First-principles data

Cd6Ni (space group R-3) by DFT (LDA) => volume 17.9 Å³/atom
Pt8Zr (space group I4/mmm) by HISS => volume 15.4 Å³/atom
RuWPtAl (space group F-43m) by PET-OMat-S (machine-learned potential) => volume 15.1 Å³/atom
β1-Cu3Al (space group Fm-3m), (110) plane strained biaxially by -0.75% by DFT-PBEsol => volume 11.9 Å³/atom
zinc chloride (ZnCl2) (space group Pnnm) by PET-OMat-S+D3(BJ) (machine-learned potential) => volume 20.7 Å³/atom; vs lab value: ZnCl2 (P21/c): volume 25.10 Å³/atom (diffraction)
KLiAgAs (space group R3m) by MACE-MPA-0 (machine-learned potential) => volume 26.2 Å³/atom
Ta2Pt9Ni (space group P4/mmm) by hybrid DFT (HSE06) (remark: doubtful) => volume 15.2 Å³/atom
niobium disilicide (NbSi2) (space group P6/mmm) by DFT-PBEsol => volume 14.4 Å³/atom; vs lab value: NbSi2 (P6222): volume 14.60 Å³/atom (diffraction)
LaCuPb (space group P63mc), (10-10) plane strained biaxially by -1.5% by PET-OMAD-S (machine-learned potential) => volume 24.0 Å³/atom
AgCu2GaTe4 (space group I-42m) by DFT (r2SCAN) => volume 27.5 Å³/atom
C40 chromium disilicide, (0001) plane strained biaxially by +1.5% by DFT (r2SCAN) => volume 11.9 Å³/atom; vs lab value: unstrained CrSi2 (P6422): volume 12.02 Å³/atom (diffraction)
YZnPb (space group P63/mmc) by DFT (r2SCAN) => volume 24.1 Å³/atom